[PBE+D3] indium monotelluride (R3m, #160): calculated smallest direct gap = 0.156 eV; vs lab value: InTe (I4/mcm): band gap 0.22 eV (polycrystal, optical absorption)
[PBEsol+D3(BJ)] SnSi3O8 (P2/m, #10): calculated smallest direct gap = 3.003 eV
[r²SCAN] GaAl3O6 (gallium aluminum oxide) (R3, #146): calculated smallest direct gap = 5.696 eV; vs lab value: GaAl3O6 (alloy, R-3c): band gap 7.88 eV (film, XPS energy-loss onset)
[GGA-PBE] HfTiI8 (P2): calculated smallest direct gap = 1.098 eV
[HSE03] Ca2BVO6 (R3, #146): calculated smallest direct gap = 4.097 eV
[HSE06@PBE] Sn3ZnO4 (tin zinc oxide) (Cm, #8): calculated smallest direct gap = 2.385 eV
[r²SCAN] Ba2TiPbO6 (barium titanium lead oxide) (Amm2, #38): calculated smallest direct gap = 1.532 eV
[r2SCANh+SOC] thoria (Fm-3m, #225), biaxially strained by -1% in the (001) plane: calculated smallest direct gap = 5.883 eV; vs lab value: unstrained ThO2 (fluorite (cubic), Fm-3m): band gap 5.4 eV (single crystal, spectroscopic ellipsometry)
[GGA-PBEsol] Zn3S2Se (Imm2, #44), biaxially strained by -3% in the (010) plane: calculated smallest direct gap = 1.653 eV
[GFN1-xTB (tight binding)] SiGe (Pmm2, #25), (001) in-plane biaxial strain of +3%, no out-of-plane cell relaxation: calculated smallest direct gap = 0.318 eV
[r²SCAN] Sn2GeSi5 (Pm, #6), biaxially strained by +1.5% in the (100) plane (remark: doubtful: the gap is so narrow that the bands may be crossed or inverted): calculated smallest direct gap = 0.134 eV
[HSE] SnPbSi6 (tin lead silicide) (R3m, #160) (remark: doubtful: the k-points may have missed a band edge, or a crossing of bands): calculated smallest direct gap = 0.209 eV